First-principles data

SG4 predicts that ordered Ba₀.₅Sr₀.₅CdSb₂ (P4mm, #99) ((3,3) superlattice) has a volume of 29.2 Å³ per atom.
r2SCAN gives BaPb2 (P-3m1) a volume of 38.0 Å³ per atom.
r2SCAN gives C₂Cu₃Ni₃ (R3̄, #148) ((2,2) superlattice) a volume of 10.3 Å³ per atom.
LAK gives AsCsPb (R3m, #160) a volume of 40.5 Å³ per atom.
LAK predicts that ordered CsPbAs₀.₅P₀.₅ (R3m, #160) ((2,2) superlattice) has a volume of 39.2 Å³ per atom.
r2SCAN predicts that CHf₃NZr₃ (P312, #149) ((2,2) superlattice) has a volume of 18.2 Å³ per atom.
HSE06 predicts that CoIr₄NiSi₄ (P3̄m1, #164) ((2,2) superlattice) has a volume of 13.2 Å³ per atom.
PBEsol gives Hf₄Ni (I4/mmm, #139) a volume of 19.0 Å³ per atom.
PET-OMAD-S (machine-learned potential) gives HfPdRuCu (P4/mmm) (2 + 2 superlattice) a volume of 14.7 Å³ per atom.
r2SCAN gives CsKGa2Pb2 (P4mm) a volume of 35.4 Å³ per atom.
SevenNet-l3i5 (machine-learned potential) gives CHfSiZr (Pm, #6) a volume of 15.4 Å³ per atom.
EAM (force field) gives Co8FeAg (P2/c) (2 + 2 superlattice) a volume of 11.9 Å³ per atom.
PBEsol gives B2 MoW (Pm-3m) (1 + 1 superlattice) a volume of 15.5 Å³ per atom.
PET-OMat-S+D3(BJ) (machine-learned potential) predicts that HoCsS2 (R-3m) (remark: not the ground state) has a volume of 28.0 Å³ per atom.
BEEF-vdW predicts that HfNTiZr (Cm, #8) ((1,1) superlattice) has a volume of 16.5 Å³ per atom.
PBEsol predicts that zirconium germanate (ZrGeO₄) (Cmmm, #65) has a volume of 11.1 Å³ per atom. When ZrGeO4 (I41/a) is measured, the volume is 10.41 Å³/atom (diffraction).